Simulation summary

ordered CsHgBrI₁.₅Cl₀.₅ [Pm, No. 6], [001] axis strained uniaxially by -1.6%
functional: RS-DDH
calculated energy gap: 4.0 eV

ordered W₀.₇₅Mo₀.₂₅S₂ [Imm2, No. 44], at a pressure of 8 GPa
functional: HSE
calculated energy gap: 1.1 eV
experimental value: W0.75Mo0.25S2 (alloy, P63/mmc): optical gap = 1.9 eV (1 layer, reflectance contrast at room temperature)

RhSeSO8 [Cm], at 4 GPa
functional: DFT-LDA
calculated energy gap: 0.0 eV

MoTi₃S₄Se₄ [P3m1, No. 156], in the MoSn₃S₄Se₄ lattice
functional: DFT-LDA
calculated energy gap: 0.0 eV

Ba2AlO4 [I4/mmm]
functional: HSE
calculated energy gap: 0.0 eV

Zn₄Cu₃ [I4/mmm, No. 139], [110] axis strained uniaxially by +3%
functional: r²SCAN
calculated energy gap: 0.0 eV

MgTiCl₆ [R3̄, No. 148]
functional: evGW0@r2SCAN
calculated energy gap: 4.5 eV

Au2InGa2 [P63/mmc]
functional: GGA-PBEsol
calculated energy gap: 0.0 eV

Mg2ZnO3 [I4/mmm], +1% biaxial strain in the (100) plane, other dimensions held
functional: HSE06@PBE
calculated energy gap: 4.2 eV

CdMnSn [P4/nmm]
functional: r²SCAN
remark: not the ground state
calculated energy gap: 0.0 eV

Tl₄MnSnF₁₂ [R3̄m, No. 166], at a pressure of 8 GPa
functional: HSE
calculated energy gap: 2.3 eV

LaY₂RhPd₂In₃ [Amm2, No. 38]
functional: GGA-PBEsol
calculated energy gap: 0.0 eV

cubic LaMn₇O₁₂, at a pressure of 8 GPa
functional: HSE
calculated energy gap: 0.0 eV

dinickel boride (Ni₂B) [I4/mcm, No. 140], +1% strain along the [001] axis, no transverse cell relaxation
functional: r²SCAN
calculated energy gap: 0.0 eV
experimental value: unstrained Ni2B (I4/mcm): band gap = 0 eV (metallic, no gap)

MgLa₃O [Pm3̄m, No. 221]
functional: vdW-DF2
calculated energy gap: 0.0 eV

C40 tantalum disilicide [P6₄22, No. 181]
functional: HSE12s
calculated energy gap: 0.0 eV
experimental value: band gap = 0 eV (a metal, no gap)

Ca₂HfSe₄ [I4/mmm, No. 139]
functional: HSE
calculated energy gap: 0.5 eV

ScPb₂TaO₆ [P4/mbm, No. 127], [100] axis strained uniaxially by -1%
functional: HSE
calculated energy gap: 2.9 eV

monoclinic zirconia [P2₁/c, No. 14], +1.5% shear deformation between [010] and [100]
functional: HSE
calculated energy gap: 5.3 eV
experimental value: unstrained ZrO2 (P21/c): band gap = 5.3 eV

Pb₅MgSe₃S₃ [P4/mmm, No. 123]
functional: HSE
calculated energy gap: 0.8 eV

GeCl3F3Si [C2/m]
functional: r2SCAN+rVV10+SOC
calculated energy gap: 5.4 eV

C₁₆H₁₀O₄S₁₀ [P1̄, No. 2], at a pressure of 2 GPa
functional: HSE06+D3(BJ)
calculated energy gap: 1.3 eV

ScIrCoB₂ [I4̄m2, No. 119]
functional: HSE
calculated energy gap: 0.0 eV

W₅MoN₆ [P3m1, No. 156], +2% equibiaxial strain in (0001)
functional: r²SCAN
calculated energy gap: 0.0 eV